Calculated properties

Task: estimate the PET-OMAD-S (machine-learned potential) result for orthorhombic BAl2N3 in Cmc21, orthorhombic.
Answer: mean lattice thermal conductivity at 300 K 95.65 W/(m K) and mean lattice thermal conductivity at 300 K with a single isotope of each element 96.78 W/(m K)

Q: What does PET-OMat-S (machine-learned potential) give for tetragonal AlGa2InP4 in I-4, tetragonal?
A: The mean lattice thermal conductivity at 300 K is 31.03 W/(m K), the lattice thermal conductivity across the c axis at 300 K is 32.32 W/(m K), the lattice thermal conductivity along the c axis at 300 K is 28.44 W/(m K) and the mean lattice thermal conductivity at 300 K with a single isotope of each element is 31.43 W/(m K).

Task: estimate the DFT-r2SCAN result for trigonal NaYSe2 in P-3m1, trigonal.
Answer: mean lattice thermal conductivity at 300 K 3.519 W/(m K), lattice thermal conductivity across the c axis at 300 K 4.640 W/(m K), lattice thermal conductivity along the c axis at 300 K 1.278 W/(m K) and mean lattice thermal conductivity at 300 K with a single isotope of each element 3.570 W/(m K)

Q: What does PET-OMAD-S+D3(BJ) (machine-learned potential) give for trigonal AlSiCN in P3m1, trigonal?
A: The mean lattice thermal conductivity at 300 K is 303.3 W/(m K), the lattice thermal conductivity across the c axis at 300 K is 334.1 W/(m K), the lattice thermal conductivity along the c axis at 300 K is 241.6 W/(m K) and the mean lattice thermal conductivity at 300 K with a single isotope of each element is 313.7 W/(m K).

Q: What does PET-OMat-S (machine-learned potential) give for Ga3P2Sb in I-4m2 (+2.4% biaxial strain in the (001) plane)?
A: The mean lattice thermal conductivity at 300 K is 18.99 W/(m K), the lattice thermal conductivity across the c axis at 300 K is 22.21 W/(m K) and the mean lattice thermal conductivity at 300 K with a single isotope of each element is 19.52 W/(m K).

Q: What does PET-OMat-S (machine-learned potential) give for trigonal HgCd5Se6 in P31m, trigonal?
A: The mean lattice thermal conductivity at 300 K is 2.435 W/(m K), the lattice thermal conductivity across the c axis at 300 K is 2.340 W/(m K), the lattice thermal conductivity along the c axis at 300 K is 2.625 W/(m K) and the mean lattice thermal conductivity at 300 K with a single isotope of each element is 2.453 W/(m K).

Q: What does PET-OMat-S+D3(BJ) (machine-learned potential) give for marcasite-type RuAs2 in Pnnm (+3% uniaxial strain along [001])?
A: The mean lattice thermal conductivity at 300 K is 32.48 W/(m K) and the mean lattice thermal conductivity at 300 K with a single isotope of each element is 34.51 W/(m K).
When unstrained RuAs2 (Pnnm) is measured, the thermal conductivity is 16 W/(m K) (polycrystal, 295 K, laser flash).

Task: estimate the DFT-r2SCAN result for rhombohedral TaNaO3 in R3c, rhombohedral.
Answer: mean lattice thermal conductivity at 300 K 3.870 W/(m K), lattice thermal conductivity along the c axis at 300 K 4.054 W/(m K) and mean lattice thermal conductivity at 300 K with a single isotope of each element 3.872 W/(m K)

Q: What does DFT-r2SCAN give for tetragonal BaNaAs in P4/nmm, tetragonal?
A: The mean lattice thermal conductivity at 300 K is 1.934 W/(m K), the lattice thermal conductivity across the c axis at 300 K is 2.133 W/(m K) and the mean lattice thermal conductivity at 300 K with a single isotope of each element is 1.938 W/(m K).

Task: estimate the PET-OMat-S (machine-learned potential) result for hexagonal InGaO3 in P63/mmc (+1.6% biaxial strain in the (11-20) plane).
Answer: mean lattice thermal conductivity at 300 K 12.96 W/(m K), lattice thermal conductivity across the c axis at 300 K 14.80 W/(m K), lattice thermal conductivity along the c axis at 300 K 9.291 W/(m K) and mean lattice thermal conductivity at 300 K with a single isotope of each element 13.01 W/(m K)

Q: What does DFT-r2SCAN give for trigonal ZnBeSe2 in P3m1, trigonal?
A: The mean lattice thermal conductivity at 300 K is 22.27 W/(m K), the lattice thermal conductivity across the c axis at 300 K is 24.57 W/(m K), the lattice thermal conductivity along the c axis at 300 K is 17.67 W/(m K) and the mean lattice thermal conductivity at 300 K with a single isotope of each element is 24.57 W/(m K).

Task: estimate the PET-OMAD-S+D3(BJ) (machine-learned potential) result for Cd3Se2Te in C222.
Answer: mean lattice thermal conductivity at 300 K 3.174 W/(m K) and mean lattice thermal conductivity at 300 K with a single isotope of each element 3.206 W/(m K)